We ran SevenNet-0 (machine-learned potential) on MnP-type PdGe (biaxially strained by -3.6% in the (001) plane, cell otherwise fixed) and found that its energy relative to the unstrained cell is 33.25 meV/atom and its mean in-plane stress, positive in tension is -9.996 GPa.

When SnPb3MgSe5 (space group R3m, No. 160) is calculated with MACE-MPA-0 (machine-learned potential), the shear modulus (Hill average) is 21.12 GPa, the Young's modulus (Hill average) is 55.13 GPa, the elastic constant C11 is 69.80 GPa, the elastic constant C12 is 31.31 GPa, the elastic constant C13 is 37.78 GPa and the elastic constant C33 is 71.68 GPa.

We ran r²SCAN+rVV10 on NbMnRuGa (space group F-43m) (remark: doubtful) and found that its lowest optical phonon at the zone centre (negative if imaginary) is 142.3 cm⁻¹.

We ran BEEF-vdW on C6H8Cl2N2Pd (space group P2/c, No. 13) (biaxially strained by -1% in the (010) plane) and found that its hole mass (harmonic mean over directions) is 1.142 m_e.

When Ni5Fe2Nb (space group I4/mmm, No. 139) is calculated with r2SCAN, the volume is 11.7 Å³/atom.

We ran r²SCAN+rVV10 on Pt2SnZrSe8 (space group P2/m, No. 10) and found that its volume is 23.8 Å³/atom.

When Sn5Zn2Hf4 (space group P2/m, No. 10) is calculated with HSE06, the formation energy is -0.18 eV/atom.

When Cd3Pb2SeTe4 (space group I4mm, No. 107) (under 4.5 GPa) is calculated with PBEsol, the density of states within about 0.2 eV of the Fermi level is 0.201 states/eV per atom.

When SnVS3Se (space group Ima2, No. 46) (biaxially strained by +2% in the (001) plane) is calculated with HSE06, the calculated band gap is 0.00 eV.

We ran EV93 on BiDy2O2 (space group I4/mmm, No. 139) (under 2.5 GPa) and found that its net magnetic moment is 1.96 μB/atom.

When Ta3Sr4NaO12 (space group Im-3m, No. 229) is calculated with r2SCAN (remark: doubtful), the hole mass (harmonic mean over directions) is 2.713 m_e.

When Co2Nb (Fd-3m) is measured, the volume is 12.95 Å³/atom (diffraction). We ran PET-OMat-S (machine-learned potential) on Co2Nb (space group I41/amd, No. 141) and found that its volume is 12.9 Å³/atom.

When Pd2PtCo (space group Pmmm, No. 47) is calculated with HSE06, the volume is 14.6 Å³/atom.

We ran SG4 on C6H18Si2Po (space group C2/c, No. 15) (remark: doubtful: it includes the strain energy of another functional's geometry) and found that its formation energy is -0.18 eV/atom.

When Al3Cu3Ir2 (space group P3m1, No. 156) (biaxially strained by +1.5% in the (0001) plane) is calculated with AM05+SOC, the density of states within about 0.2 eV of the Fermi level is 0.328 states/eV per atom.

We ran r²SCAN+rVV10 on CrSiSe3 (space group R-3) and found that its formation energy is -0.66 eV/atom.

We ran r2SCAN on MnPd11 (space group Immm) (spins alternating (110) planes) and found that its net magnetic moment is 0.00 μB/atom.

We ran PBEsol+SOC on C10H14FeN4O12 (space group P-1, No. 2) and found that its net magnetic moment is 0.10 μB/atom.

We ran PBEsol on Ga2Ni2LaMg (space group P-3m1, No. 164) (biaxially strained by +2.4% in the (0001) plane) and found that its volume is 18.1 Å³/atom.

We ran optB88-vdW on Lu5BiSe4 (space group Immm) (remark: doubtful: it includes the strain energy of another functional's geometry) and found that its formation energy is -1.40 eV/atom.

When V2CrCN2 (space group Fmmm, No. 69) (biaxially strained by -0.5% in the (001) plane) is calculated with r2SCAN (remark: doubtful), the density of states within about 0.4 eV of the Fermi level is 0.519 states/eV per atom, the largest spin moment on one atom is 1.933 μB, the energy relative to the unstrained cell is 0.755 meV/atom and the mean in-plane stress, positive in tension is -2.837 GPa.

We ran HSE06 on Nb4Co3Ni3Cu2 (space group Pm) (+1.6% biaxial strain in the (001) plane, other dimensions held) (remark: doubtful: this method may have relaxed the cell to another structure than the given one) and found that its density of states within about 0.4 eV of the Fermi level is 0.794 states/eV per atom.

We ran PBEsol on AgCrTa2 (space group P4/mmm, No. 123) (remark: without LO-TO splitting) and found that its highest zone-center phonon frequency is 261 cm-1.

When Y4GaAlN6 (space group C2/m) (on the lattice of Y4GaScN6) is calculated with HSE06, the calculated smallest direct gap is 2.589 eV.